## TaCr2 in Fd-3m, Ti substituting for Ta, 12.5% Ti
PBEsol results
density of states within about 0.4 eV of the Fermi energy: 0.883 states/eV per atom

## Al6C3N2 in R-3m, neutral C-on-Al antisite (next to 1 C and 3 N), 33-atom cell
PBE results
remark: doubtful: the moment doesn't fit the electron count, so bands are partly filled on this k-mesh
net spin magnetic moment per cell: 0.604 μ_B
largest single-site spin moment (m_max): 0.056 μ_B

## SnFe3 in No. 225
LDA results
density of states within about 0.4 eV of the Fermi energy: 0.935 states/eV per atom
DOS spin polarization near EF: -30.78 %
largest single-site spin moment (m_max): 2.490 μ_B
measured: SnFe3 (P63/mmc): ordered moment 2.2 μB (for Fe, saturation magnetisation)

## Ga3InAl2Sb6(10-10) surface in No. 157, 13.1 Å film
PW91 results
remark: doubtful: it includes the strain energy of another functional's geometry
specific surface energy: 0.45 J/m^2

## ordered Sc0.25In0.25Al0.5N in No. 82, tin substituting for indium (Sn_In), under -1% of biaxial strain in the (001) plane, 1 in 4
PBE results
remark: doubtful: it includes the strain energy of another functional's geometry
ΔE_sub: 1.54 eV

## MnP-type PdSi in Pnma, (010) surface, 3.5 Å film
PBE results
density of states within about 0.2 eV of the Fermi energy: 0.489 states/eV per atom

## AlB2N2P in Cm, neutral N vacancy (next to 2 B), 36-atom cell
r²SCAN+D3(BJ) results
maximum atomic displacement in the host lattice: 0.595 angstrom

## niobium phosphide (NbP) in No. 43, under +0.75% of biaxial strain in the (110) plane
PW91 results
calculated energy gap between occupied and unoccupied states: 0.000 eV

## Al2MgN2(11-20) surface in No. 166, 9.1 Å film
PET-OMat-S (machine-learned potential) results
specific surface energy: 1.82 J/m^2

## WGeSi in No. 8, bismuth substituting for silicon (Bi_Si) (next to 5 Ge and 5 W), 1 in 12
r²SCAN results
density of states within about 0.4 eV of the Fermi energy: 0.183 states/eV per atom

## monoclinic aluminum niobate(100) surface in No. 12, 5.8 Å film
PBE results
ionisation energy: 7.49 eV

## cubic cadmium selenide in No. 216
revPBE+D3(BJ) results
cell volume per atom: 28.4 Å3/atom
measured: CdSe (P63mc): volume 28.05 Å³/atom (diffraction)

## alpha-tungsten disilicide(001) surface, 11.7 Å film
WC results
remark: doubtful: it includes the strain energy of another functional's geometry
specific surface energy: 2.75 J/m^2

## In2Si25C27 in Imm2, middle pair
PBEsol results
remark: doubtful
net spin magnetic moment per cell: 0.354 μ_B
largest single-site spin moment (m_max): 0.017 μ_B
defect–defect interaction energy (negative if attractive): -0.270 eV

## SnCuMg6 in No. 38, indium substituting for magnesium (In_Mg) (site 1 of 4), 4.17% In
PBE results
density of states within about 0.4 eV of the Fermi energy: 0.389 states/eV per atom

## TiHf5N6 in No. 164
PET-OMat-S (machine-learned potential) results
modulus of rigidity (Hill average): 142.3 GPa
Young's modulus (Voigt–Reuss–Hill average): 359.1 GPa
elastic constant C11: 428.3 GPa
elastic constant C12: 147.8 GPa
elastic constant C13: 175.5 GPa
elastic constant C33: 406.9 GPa

## Zn2Al3CrS8 in R-3m
r²SCAN+rVV10 results
remark: doubtful: it includes the strain energy of another functional's geometry
energy of mixing ΔE_mix (reference states: ZnCr2S4 and ZnAl2S4, both in space group I41/amd): -2.312 meV/atom

## Zn4Hg2CdBeSe4Te4 in No. 42
PET-OMat-S+D3(BJ) (machine-learned potential) results
bulk modulus: 50 GPa

## AlGa2PAs2 in No. 44
PBEsol results
cell volume per atom: 21.9 Å3/atom

## Si3GeSn2(100) surface in No. 119, 4.1 Å film, hydrogen-capped
PBEsol results
ionisation energy: 4.85 eV

## cadmium telluride (CdTe)
PBE0@PBE results
calculated E_gap: 1.99 eV
measured: band gap 1.5 eV (sphalerite, at Γ)

## NbTiSi4(100) surface in No. 51, 3.6 Å film
r²SCAN results
work function Φ: 4.42 eV

## rhombohedral boron nitride, free-standing 2D crystal, 5 layers
PBEsol results
remark: doubtful
electron affinity χ: 1.58 eV
measured: BN (cubic, F-43m): electron affinity -0.3 eV

## θ-Al2O3 in C2/m, (100) surface, 11.5 Å film
PBE+D3 results
ionisation energy: 6.97 eV